[PBE] Ba3Si4 (Immm): heat of formation = -0.42 eV per atom; vs measured: Ba3Si4 (P42/mnm): formation enthalpy -355 kJ/mol (give or take 0.032, by Knudsen effusion)
[PBE] La2Fe (P4_2/mnm): heat of formation = 0.14 eV per atom